Simulation summary

With rigid-ion Morse (force field), we obtain for BaSr₂Ti₃O₉ (P4/mmm) an average volume per atom of 12.3 Å³ per atom.
With GFN1-xTB (tight binding), we obtain for GeSi2N4 (Cc) (-0.5% biaxial strain in the (010) plane) an average volume per atom of 10.8 Å³ per atom.
Calculations on Sr₂ZrPbO₆ (P4/mmm) with AM05 yield an average volume per atom of 14.6 Å³ per atom.
With LDA, we obtain for ZrMoS4 (P-6m2) an average volume per atom of 18.8 Å³ per atom.
With MACE-MPA-0 (machine-learned potential), we obtain for Mn2CoAgSb2 (R3m) (-1% uniaxial strain along [11-20]) an average volume per atom of 19.4 Å³ per atom.
Calculations on B2 YZn (Pm-3m) (+2% biaxial strain in the (111) plane) with PBEsol yield an average volume per atom of 22.5 Å³ per atom. In experiments on unstrained YZn (Pm-3m), the volume is 22.56 Å³/atom (diffraction).
Calculations on AsSbO₄ (Pnna) with PBE yield an average volume per atom of 13.2 Å³ per atom. When AsSbO4 (P21/m) is measured, the volume is 14.65 Å³/atom (diffraction).
With PBEsol, we obtain for copper metavanadate (P1̄) (+1.5% biaxial strain in the (010) plane) an average volume per atom of 12.8 Å³ per atom.
With PBEsol, we obtain for D022 TaPd3 (I4/mmm) an average volume per atom of 14.9 Å³ per atom. Experiment gives it a volume of 15.01 Å³/atom (diffraction).
Calculations on moissanite-6H (silicon carbide) (started as P63mc (form 2)) with PBE yield an average volume per atom of 10.5 Å³ per atom. When it is measured, the volume is 10.36 Å³/atom (6-layer polytype, diffraction).
Calculations on ordered Sn₀.₅Ge₀.₅O₂ (Pmn2₁) (+2% uniaxial strain along [100]) with PET-OMAD-S (machine-learned potential) yield an average volume per atom of 10.8 Å³ per atom.
Calculations on HfSnO₄ (Cmmm) with PBE yield an average volume per atom of 12.7 Å³ per atom.
With PBEsol, we obtain for HfSn3O8 (P-42m) an average volume per atom of 11.3 Å³ per atom.
With GFN1-xTB (tight binding), we obtain for ordered Ga₀.₇₅Al₀.₂₅P₀.₂₅As₀.₇₅ (Amm2) an average volume per atom of 23.0 Å³ per atom.
Calculations on molybdenum with r2SCAN yield an average volume per atom of 15.6 Å³ per atom. When it is measured, the volume is 15.57 Å³/atom (diffraction).
With r2SCAN, we obtain for Th₃In₅ (Cmcm) an average volume per atom of 27.8 Å³ per atom.
Calculations on cubic strontium titanate (Pm3̄m) with PBE yield an average volume per atom of 12.2 Å³ per atom. In the lab, it shows a volume of 11.85 Å³/atom (diffraction).
With PBEsol, we obtain for In₂GaSb₂As (Imm2) an average volume per atom of 30.4 Å³ per atom.
With PET-OMat-S (machine-learned potential), we obtain for Tl₂MnGeTe₄ (I4̄2m) an average volume per atom of 32.6 Å³ per atom. Measurements on Tl2MnGeTe4 (I-42m) find a volume of 30.70 Å³/atom (175 K, diffraction).
Calculations on cubic BaF2 (Fm-3m) with PBEsol yield an average volume per atom of 19.6 Å³ per atom. When it is measured, the volume is 19.86 Å³/atom (diffraction).
With PBEsol, we obtain for ruthenium dioxide (P4₂/mnm) (+0.5% uniaxial strain along [001]) an average volume per atom of 10.3 Å³ per atom. Experimentally, unstrained RuO2 (P42/mnm) has a volume of 10.46 Å³/atom (diffraction).
Calculations on LiSbSe₂ (R3̄m) with WC yield an average volume per atom of 22.8 Å³ per atom.
With MACE-MPA-0 (machine-learned potential), we obtain for lead metasilicate (Pm3̄m) an average volume per atom of 10.7 Å³ per atom. As measured, PbSiO3 (P2/c) has a volume of 14.79 Å³/atom (diffraction).
Calculations on ordered NiGe₀.₅Si₀.₅ (P2₁/m) with PBEsol yield an average volume per atom of 12.5 Å³ per atom.